First-principles data

Compound & Space group & Case & Functional & Remark & Static dielectric constant & experimental value \\
\hline
Sc2Al3N5 & Imm2 & - & DFT-PBEsol & - & 11 & Al0.6Sc0.4N (wurtzite, P63mc): static permittivity = 19 (film, in the basal plane, resonator static capacitance fitted with FEM) \\
NaAuF$_{4}$ (sodium tetrafluoroaurate(III)) & C2/m, monoclinic & - & DFT-PBEsol & - & 4 & - \\
Sc$_{2}$CdO$_{4}$ & R3m, rhombohedral & on the lattice of Sc2ZnO4 & DFT-r2SCAN & - & 15 & - \\
Ga$_{4}$P$_{3}$Sb & I-42m, tetragonal & - & DFT-PBEsol & doubtful & 15 & - \\
K$_{3}$ClBr$_{2}$ & P-3m1, trigonal & - & DFT-r2SCAN & - & 5 & - \\
KInSiGeO$_{6}$ & C2, monoclinic & - & DFT-PBEsol & - & 8 & - \\
Ca$_{3}$PbS$_{4}$ & P4/mmm, tetragonal & at 2 GPa & DFT-PBEsol & doubtful & 20 & - \\
Ca$_{2}$Nb$_{2}$O$_{7}$ (calcium pyroniobate) & C2/m, monoclinic & - & DFT-PBEsol & - & 11 & Ca2Nb2O7 (monoclinic, P21): static permittivity = 45 (constant strain, 11 component) \\